| compound | symmetry | system | functional | remark | magnetic moment [μB/atom] | experiment |
|---|---|---|---|---|---|---|
| AgPdTi2 | Fm-3m | on the lattice of Sc2PdAg | r2SCAN+rVV10 | - | 0.69 | - |
| NdTeSe2O | P4/nmm | - | r²SCAN | - | 0.61 | - |
| FeCd2 | Cmcm | - | GGA-PBEsol | - | 0.82 | - |
| InFe2Sc | Fm-3m | - | v2-sregTM | - | 0.93 | - |
| Y6Co4NiPd | I4/mmm | +2.4% uniaxial strain along [100], other dimensions held | HISS | - | 0.22 | - |
| In2TiY2 | Immm | on the lattice of Y2ScIn2 | AM05 | doubtful: a missing or small moment may come from starting with too little spin, or none | 0.00 | - |
| L12-ordered Pt3Co | - | +3.6% shear strain between [110] and [001] | GAM | - | 0.87 | unstrained Co0.25Pt0.75 (Pm-3m): saturation moment per atom 0.61 μB |
| MnLiO2 | P2/c | - | GGA-PBEsol | - | 0.00 | - |
| Ti3Co2Cu | P4/mmm | -3% biaxial strain in the (001) plane | GGA-PBEsol | - | 0.24 | - |
| ReCaF6 | R-3 | -1% biaxial strain in the (11-20) plane | HSEsol | - | 0.38 | - |
| NiPtCoMn | Pmmm | +1.5% biaxial strain in the (001) plane | optB86b-vdW | - | 1.13 | - |
| ZnCoSr2O2Se2 | P3m1 | - | HSE | not the ground state | 0.38 | - |